compound, space group, system, method, remark, result, experiment
monoclinic LaCN2Cl, "P21/m, #11", -, DFT-PBEsol, -, average high-frequency dielectric constant 4.907; orientationally averaged refractive index in the long-wavelength limit 2.215, -
monoclinic AlGaS3, "Cc, #9", -, DFT-PBEsol, -, average high-frequency dielectric constant 5.726; orientationally averaged refractive index in the long-wavelength limit 2.393, -
rhombohedral NaIrSe2, "R3m, #160", -, DFT-PBEsol, doubtful, "average high-frequency dielectric constant 12.90; κl,avg (300 K) 5.603 W/m·K; κL (⊥ c, 300 K) 7.787 W/m·K; c-axis phonon thermal conductivity κph at room temperature 1.235 W/m·K; directionally averaged lattice thermal conductivity at room temperature without isotope scattering 5.660 W/m·K; orientationally averaged refractive index in the long-wavelength limit 3.592", -
monoclinic KRbLaYS4, "P2/m, #10", -, DFT-PBEsol, -, average high-frequency dielectric constant 4.915; orientationally averaged refractive index in the long-wavelength limit 2.217, -
SrIn2O4, Pnma, -3% biaxial strain in the (010) plane, r2SCAN+D3(BJ), -, average high-frequency dielectric constant 4.176; orientationally averaged refractive index in the long-wavelength limit 2.044, -
high-temperature BaGeO3, -, -, r2SCAN+D3(BJ)-ATM, -, average high-frequency dielectric constant 3.074; orientationally averaged refractive index in the long-wavelength limit 1.753, "BaGeO3 (hexagonal): refractive index 1.726 (at 589 nm, greatest principal value)"
tetragonal Rb2KTcO4, "I-4, #82", under an applied pressure of 7.5 GPa, DFT-PBEsol, doubtful, average high-frequency dielectric constant 3.745; orientationally averaged refractive index in the long-wavelength limit 1.935, -
cubic ScRhZn4, "F-43m, #216", under uniaxial strain of +2.4% in the [001] direction, DFT-PBEsol, doubtful, average high-frequency dielectric constant 29.89; orientationally averaged refractive index in the long-wavelength limit 5.467, -
Tl2H2IBr3, Fmm2, -, DFT-PBEsol, -, average high-frequency dielectric constant 5.001; orientationally averaged refractive index in the long-wavelength limit 2.236, -
triclinic Na2CdSnSe3S, "P1, #1", -, r2SCAN+D3(BJ), -, average high-frequency dielectric constant 4.656; orientationally averaged refractive index in the long-wavelength limit 2.158, -
Cs2HOCl, P21/m, -, DFT (LDA), -, average high-frequency dielectric constant 2.658; orientationally averaged refractive index in the long-wavelength limit 1.630, -
InAlP2, P-4m2, "+3% biaxial strain in the (100) plane, other dimensions held", DFT-PBEsol, doubtful, average high-frequency dielectric constant 10.00; orientationally averaged refractive index in the long-wavelength limit 3.162, "InAlP2 (alloy, F-43m): refractive index 2.9251 (film, at 1735.21 nm, spectroscopic ellipsometry at 1.735 µm)"
tetragonal K2CaCdSb2, "P-4m2, #115", -, DFT-PBEsol, doubtful, "average high-frequency dielectric constant 8.804; κl,avg (300 K) 1.416 W/m·K; κL (⊥ c, 300 K) 1.717 W/m·K; c-axis phonon thermal conductivity κph at room temperature 0.813 W/m·K; directionally averaged lattice thermal conductivity at room temperature without isotope scattering 1.424 W/m·K; orientationally averaged refractive index in the long-wavelength limit 2.967", -
Sc2O2S, Immm, -, DFT (r2SCAN), -, average high-frequency dielectric constant 4.941; orientationally averaged refractive index in the long-wavelength limit 2.223, -
CaInAsO, P63mc, -, DFT-PBEsol, doubtful: two programs disagree under PBEsol, average high-frequency dielectric constant 8.351; orientationally averaged refractive index in the long-wavelength limit 2.890, -
monoclinic MgV2O6, "C2/m, #12", -, PBEsol+U+D3(BJ)-ATM, -, average high-frequency dielectric constant 4.047; orientationally averaged refractive index in the long-wavelength limit 2.012, -
trigonal KNaAsH, "P3m1, #156", -, DFT-PBEsol, doubtful, average high-frequency dielectric constant 5.655; orientationally averaged refractive index in the long-wavelength limit 2.378, -
orthorhombic ZrMo2O8, -, under biaxial strain of -0.8% in the (001) plane, r2SCAN+D3(BJ)-ATM, -, average high-frequency dielectric constant 3.484; orientationally averaged refractive index in the long-wavelength limit 1.867, -
trigonal AgRhS2, "P-3m1, #164", -, r2SCAN+D3(BJ)-ATM, doubtful, average high-frequency dielectric constant 20.15; orientationally averaged refractive index in the long-wavelength limit 4.489, -
orthorhombic CdPb2S3, "Immm, #71", under biaxial strain of -1.6% in the (001) plane, DFT-PBEsol, doubtful, average high-frequency dielectric constant 14.77; orientationally averaged refractive index in the long-wavelength limit 3.843, -
tetragonal IrTaO4, "I41md, #109", -, DFT-PBEsol, doubtful, average high-frequency dielectric constant 9.384; orientationally averaged refractive index in the long-wavelength limit 3.063, -
Cs2AgInCl6 double perovskite, "Fm-3m, #225", -, DFT-PBEsol, doubtful, average high-frequency dielectric constant 3.985; orientationally averaged refractive index in the long-wavelength limit 1.996, -
Na3AgBr3I, Cm, -, DFT (r2SCAN), -, average high-frequency dielectric constant 2.651; orientationally averaged refractive index in the long-wavelength limit 1.628, -
trigonal CdSnSeO6, "P312, #149", -, HLE16, -, average high-frequency dielectric constant 3.501; orientationally averaged refractive index in the long-wavelength limit 1.871, -
tetragonal Li2InAlSe4, "I-4, #82", -, r2SCAN+D3(BJ), -, average high-frequency dielectric constant 5.010; orientationally averaged refractive index in the long-wavelength limit 2.238; optical birefringence (extraordinary minus ordinary) 0.060, -
YPdP, F-43m, -, EV93, doubtful, average high-frequency dielectric constant 14.66; orientationally averaged refractive index in the long-wavelength limit 3.829, -
tetragonal ordered Mg0.6Zn0.4S, "I-4m2, #119", -, EV93, -, average high-frequency dielectric constant 4.265; orientationally averaged refractive index in the long-wavelength limit 2.065; optical birefringence (extraordinary minus ordinary) -0.032, -
monoclinic MgCu2SiTe3Se, "Cm, #8", -, DFT-PBEsol, doubtful, average high-frequency dielectric constant 10.70; orientationally averaged refractive index in the long-wavelength limit 3.271, -
BaPbHf2O6, Imm2, -, DFT-PBEsol, -, average high-frequency dielectric constant 5.386; orientationally averaged refractive index in the long-wavelength limit 2.321, -
monoclinic Sc3In3Ga2N8, "P2/m, #10", -, r2SCAN+D3(BJ), -, average high-frequency dielectric constant 8.366; orientationally averaged refractive index in the long-wavelength limit 2.892, -
monoclinic Cs2BrClF4, "P2/m, #10", -, r2SCAN+D3(BJ)-ATM, -, average high-frequency dielectric constant 2.259; orientationally averaged refractive index in the long-wavelength limit 1.503, -
AgZn2AlSeS3, Cm, -, DFT (r2SCAN), -, average high-frequency dielectric constant 5.637; orientationally averaged refractive index in the long-wavelength limit 2.374, -